Simulation summary

Within r2SCAN+rVV10+SOC, Mo4Te3 (space group R-3m) is found to have a density of states within about 0.2 eV of the Fermi level of 0.722 states/eV per atom.
Within DFT (PBEsol), Mg3Sb2P4 (space group P-43m, cubic) (+2.4% biaxial strain in the (001) plane) (remark: doubtful) is found to have an energy relative to the unstrained cell of 5.282 meV/atom.
As measured, unstrained Ti2O3 (R-3c) has a volume of 10.53 Å³/atom (diffraction). Within GFN1-xTB (tight binding), corundum-type Ti2O3 (-0.5% uniaxial strain along [11-20]) is found to have a volume of 9.5 Å³/atom.
AlHfCr2N4 (space group P2/m, monoclinic) was studied in PET-OMat-S (machine-learned potential), where its volume equals 9.5 Å³/atom.
Within PBE+D3, AuBr (space group I4_1/amd, tetragonal) is found to have a calculated band gap of 1.87 eV.
AuInP2 (space group R3m, rhombohedral) was studied in PW91 (remark: doubtful: it includes the strain energy of another functional's geometry), where its formation energy equals 0.07 eV/atom.
Within r2SCAN meta-GGA, ordered Hf0.5Zr0.5O2 (space group P-4m2, tetragonal) is found to have a volume of 11.1 Å³/atom.
Within AM05, Co6TiGe4Si2 (space group P-6m2, hexagonal) is found to have a volume of 12.1 Å³/atom.